Simulation summary

α-ruthenium tetraphosphide / PET-OMAD-S (machine-learned potential) (remark: without LO-TO splitting) / highest zone-center phonon frequency: 498 cm-1
monoclinic ordered In0.6Ga0.2Al0.2P (space group Cm), at 2 GPa / DFT-PBEsol (remark: doubtful) / mean electronic relative permittivity: 10.26 / long-wavelength refractive index (mean over directions): 3.202
orthorhombic InAgZr2 (space group Pmmm) / DFT-PBEsol / formation energy: -0.23 eV/atom
PbSc2RuO6 (space group R3), +2% biaxial strain in the (0001) plane / DFT-PBEsol / density of states within about 0.2 eV of the Fermi level: 0.470 states/eV per atom / spin polarisation near the Fermi level: -98.90 % / largest spin moment on one atom: 1.165 μB / energy relative to the unstrained cell: 7.455 meV/atom / mean in-plane stress, positive in tension: 4.853 GPa
AuCuHgSiS4 (space group I-4) / DFT (r2SCAN) / mean electron effective mass: 0.11 m_e
NbAl (space group Cmmm) / PBEsol+DMFT / largest lasting moment of a d shell in the paramagnet: 0.100 μB / largest instantaneous moment of a d shell: 1.723 μB / mass enhancement of the quasiparticles: 1.099
tetragonal ordered Ag2AuTa0.5Nb0.5S4 (space group P-4m2), -2% (001) biaxial strain / hybrid DFT (HSE06) / strain normal to the (001) plane: 0.656 %
tetragonal ordered Cd0.6Hg0.4Se0.2Te0.8 (space group I-4m2) / DFT (r2SCAN) (remark: without LO-TO splitting) / highest zone-center phonon frequency: 156 cm-1
orthorhombic carborundum (space group Imm2), +1.5% (010) biaxial strain / CHGNet 0.3.0 (machine-learned potential) / volume: 11.0 Å³/atom; vs expt.: unstrained SiC (R3m): volume = 10.35 Å³/atom (diffraction)
rhombohedral AuKCsCl (space group R3m) / DFT-PBEsol / mean electronic relative permittivity: 3.251 / long-wavelength refractive index (mean over directions): 1.803 / birefringence (extraordinary less ordinary index): -0.056
chalcopyrite MgSiAs2 (space group I-42d), +1.8% shear strain between [001] and [100] / EV93 / mean electronic relative permittivity: 8.939 / long-wavelength refractive index (mean over directions): 2.990
tetragonal Pd5Rh (space group P4/mmm), -2% (100) biaxial strain / hybrid DFT (HSE06) / calculated band gap: 0.00 eV